Calculated properties

CaNa4P6O18 [C2/c] by r2SCAN => cell volume per atom 13 Å^3/atom [lab value: volume = 12.81 Å³/atom (293 K, diffraction)]
Ti5Y [P-62m] by r2SCAN => cell volume per atom 20 Å^3/atom
Bi2TbTl3S6 [C2/m] by r2SCAN+rVV10 => cell volume per atom 26 Å^3/atom
In4Pd2IrBa [R-3m] by r2SCAN => cell volume per atom 23 Å^3/atom
RhNi5Co6 [Cmmm] by r2SCAN => cell volume per atom 11 Å^3/atom
Ti3Se3S [P63/m] by r2SCAN => cell volume per atom 21 Å^3/atom
CuNaRb2Br5 [Cmc21] by r2SCAN+U+rVV10 => cell volume per atom 32 Å^3/atom
PtNi2Zr [Cmcm] by r2SCAN => cell volume per atom 14 Å^3/atom
Sn4ZnPt3Ba2 [P-4m2] by r2SCAN => cell volume per atom 24 Å^3/atom
GdSCl [P21/c] by r2SCAN+rVV10 => cell volume per atom 25 Å^3/atom
ZnRh2CoSc4 [R-3m] by r2SCAN => cell volume per atom 17 Å^3/atom
Y2CaO4 [Pnma] by r2SCAN => cell volume per atom 14 Å^3/atom